## BeCN2 (I-42d)
r2SCAN results
B0: 113 GPa

## NaGaSi₂O₆ (C2/c, no. 15)
PBE results
mass per unit volume: 3.73 g cm⁻³
decomposition energy (negative if stable): 20 meV/atom
cohesive energy per atom: 5.58 eV per atom

## Y₂Co₁₅Cu₂ (C2, no. 5)
r2SCAN results
atomic volume: 12.7 Å³ per atom

## Ra₃NiO₅ (I4/mcm, no. 140)
r2SCAN+U results
largest local moment: 1.92 μB
saturation magnetization: 0.28 T
absolute value of the spin polarization at EF: 100 %
energy change from FM to the most stable non-FM ordering: 19 meV per magnetic atom

## LiNiCuAs (P4/nmm, no. 129)
PBE results
mass per unit volume: 6.81 g cm⁻³
decomposition energy (negative if stable): 145 meV/atom
cohesive energy per atom: 3.47 eV per atom
density of states at the Fermi energy: 0.40 per eV per atom

## KCu₂AuF₈ (C2/m, no. 12), bands: r2scan
constrained RPA (on r2SCAN's bands without spin) results
constrained-RPA on-site interaction U for the frontier d manifold: 3.5 eV
U/W for the frontier d manifold in the constrained random-phase approximation: 2.42
energy cost of moving an electron between two ions divided by the hopping broadening of its orbitals: 2.29

## NaZrSe₂ (R3̄m, no. 166)
HSE06 results
mass per unit volume: 5.05 g cm⁻³
decomposition energy (negative if stable): 36 meV/atom

## LiBeH₃ (P1̄, no. 2)
r2SCAN results
atomic volume: 9.2 Å³ per atom
experiment: LiBeH3 (Pnma): volume = 6.30 Å³/atom (diffraction)